DFT results

According to AM05, Pd in Fm-3m (+0.75% biaxial strain in the (111) plane) has a cell volume per atom of 14.6 A^3/atom. When unstrained Pd (Fm-3m) is measured, the volume is 14.75 Å³/atom (diffraction).
According to GGA-PBEsol, MnFe3 in Pmma, No. 51 (+1.5% strain applied along the [100] axis) has a cell volume per atom of 10.8 A^3/atom.
At the rVV10 level, CO2 in P4_2/mnm, No. 136 (at 1 GPa) shows a cell volume per atom of 12.9 A^3/atom. In the lab, CO2 (Pa-3) at ambient pressure shows a volume of 14.82 Å³/atom (150 K, diffraction).
According to SevenNet-0 (machine-learned potential), MgPd2Zn in Fm-3m has a cell volume per atom of 15.3 A^3/atom.
At the SevenNet-0 (machine-learned potential) level, 9R-BaRuO3 in R-3m, No. 166 ((0001) biaxial strain, ε = -2%) shows a cell volume per atom of 14.0 A^3/atom. Experimentally, unstrained BaRuO3 (R-3m) has a volume of 13.78 Å³/atom (diffraction).
At the GGA-PBEsol level, SnPb2STe2 in C2/m, No. 12 shows a cell volume per atom of 30.0 A^3/atom.
At the HSE06+D3 level, Ga6Al2Se5S3 in P3m1 shows a cell volume per atom of 23.9 A^3/atom.
At the GGA-PBEsol level, TaNb2VN4 in Pmm2 shows a cell volume per atom of 10.1 A^3/atom.
According to PET-OMAD-S (machine-learned potential), In2Ge2S7 in Fd-3m (at 2 GPa) has a cell volume per atom of 19.7 A^3/atom.
At the r2SCAN+rVV10 level, TaTiPtSe6 in Cm, No. 8 (at 2 GPa) shows a cell volume per atom of 21.4 A^3/atom.
According to MACE-MPA-0 (machine-learned potential), PbGeAs2 in I-42d, No. 122 has a cell volume per atom of 27.8 A^3/atom.
According to r²SCAN, PbZnTe2 in R-3m, No. 166 (at 1.5 GPa) has a cell volume per atom of 28.0 A^3/atom.